First-principles data

* nickel ruthenium aluminum silicide Ni6Ru2Al7Si2 (space group No. 162): r²SCAN shear modulus 71 GPa, Young's modulus 189 GPa
* intermetallic CuAg5 (space group No. 12): r²SCAN net moment 0.0 μB per atom
* intermetallic Pd2Cu3Hg2 (space group No. 65): r²SCAN net moment 0.0 μB per atom
* Sc2SnS4 (space group Pnma): r²SCAN density 3.70 g/cm³, energy above competing phases 35 meV/atom, cohesive energy 4.98 eV/atom
* sodium aluminum silicide NaAlSi (space group No. 129): r²SCAN surface energy of the lowest termination of the easiest face 0.28 J/m², work function of the lowest termination of the easiest face 2.13 eV
* IrSbS (space group No. 29): the study of doping limits (r2SCAN+rVV10, against HSE06's band edges) p-type doping limit above the valence-band top -0.43 eV, n-type doping limit below the conduction-band bottom -0.72 eV, higher doping limit -0.43 eV
* Ca5Nd4Ge10 (space group Cmmm): a learned potential, on a structure that the potential relaxed and DFT didn't volume by a learned potential, on a structure that it relaxed and DFT didn't 24.12 Å³ per atom, formation energy by a learned potential, on a structure that it relaxed and DFT didn't -0.722 eV per atom, energy above rivals by a learned potential, on a structure that it relaxed and DFT didn't 38 meV per atom
* Mo2VTlK4O12 (space group No. 147): HSE06 calculated least direct gap 3.96 eV
* titanium trialuminide (TiAl3) (space group No. 166): r²SCAN energy of formation -0.1 eV per atom [lab value: TiAl3 (I4/mmm): formation enthalpy = -148 kJ/mol (at 298 K, by direct reaction calorimetry)]
* calcium copper oxide CaCu2O4 (space group No. 88): HSEsol energy of formation -1.3 eV per atom
* BaBON (space group No. 161): DD-RSH-CAM calculated band gap by DD-RSH-CAM 5.31 eV
* Sr3AcAl8 (space group Pmma): r²SCAN (remark: the magnetic order is undecided) net moment 0.1 μB per atom
* yttrium aluminum telluride YAl3Te6 (space group No. 163): HSE06 calculated band gap 2.4 eV
* magnesium manganese silicate (MgMnSiO4) (space group No. 62): r2SCAN+U volume 11 Å³ per atom
* lutetium tantalum boride LuTa2B6 (space group No. 166), (11-23) face: r²SCAN work function 4.2 eV
* calcium lanthanum telluride CaLaTe2 (space group No. 123), face: (0 0 1): r2SCAN+rVV10 mean surface energy of the equilibrium shape 0.54 J/m², flatness of the equilibrium shape 1.01, elongation of the equilibrium shape 1, formation energy of a 5 nm particle -1.684 eV per atom, share of the equilibrium shape on {001} 33 %